Task: estimate the r²SCAN+rVV10 result for zinc-blende magnesium selenide (space group F-43m).
Answer: formation energy from the elements -1.5 eV per atom
Experiment gives MgSe (Fm-3m) a formation enthalpy of -293 kJ/mol, or -1.52 eV/atom (powder, tabulated experimental enthalpy).

Task: estimate the DFT-HSE06 result for Bi3LaTe6 (space group C2/m).
Answer: formation energy from the elements -0.6 eV per atom

Q: What does r²SCANh give for Cs7Li4TlTa4O16 (space group P1)?
A: The formation energy from the elements is -2.5 eV per atom.

Task: estimate the DFT-r2SCAN result for N3NiSc4 (space group P4/mmm).
Answer: formation energy from the elements -1.7 eV per atom

Task: estimate the DFT-r2SCAN result for Cu3Pd2 (space group C2/m).
Answer: formation energy from the elements -0.1 eV per atom

Q: What does DFT-r2SCAN give for C6Ca2Y (space group C2/m)?
A: The formation energy from the elements is -0.2 eV per atom.

Task: estimate the HSE06+D3 result for Al2AsP (space group I-42d).
Answer: formation energy from the elements -0.6 eV per atom

Task: estimate the r²SCAN+U result for terbium orthoferrite (TbFeO3) (space group R3c).
Answer: formation energy from the elements -2.8 eV per atom
When TbFeO3 (Pnma) is measured, the formation enthalpy is -1384 kJ/mol, or -2.869 eV/atom (compiled experimental thermochemistry).

Q: What does DFT-r2SCAN give for GeOF2 (space group Pna21)?
A: The formation energy from the elements is -2.2 eV per atom.

Q: What does DFT-r2SCAN give for gamma-tellurium(IV) oxide (space group P2_12_12_1)?
A: The formation energy from the elements is -1.1 eV per atom.
Measurements on TeO2 (P41212) find a formation enthalpy of -322.4 kJ/mol, or -1.114 eV/atom (298 K).

Q: What does r²SCAN+rVV10 give for Tm2Te3 (space group Fddd)?
A: The formation energy from the elements is -1.6 eV per atom.

Q: What does DFT-r2SCAN give for Li2Lu2N7Y4 (space group R3m)?
A: The formation energy from the elements is -1.6 eV per atom.

Q: What does HSEsol give for FeNiSb2Zr2 (space group I-42d)?
A: The formation energy from the elements is -0.7 eV per atom.

Q: What does DFT-r2SCAN give for CuZnAuSiTe4 (space group I-4)?
A: The formation energy from the elements is -0.2 eV per atom.

Q: What does DFT-r2SCAN give for OsPr4Tl (space group F-43m)?
A: The formation energy from the elements is -0.3 eV per atom.

Task: estimate the r²SCAN+rVV10 result for AlAsSeZn (space group R3m).
Answer: formation energy from the elements -0.7 eV per atom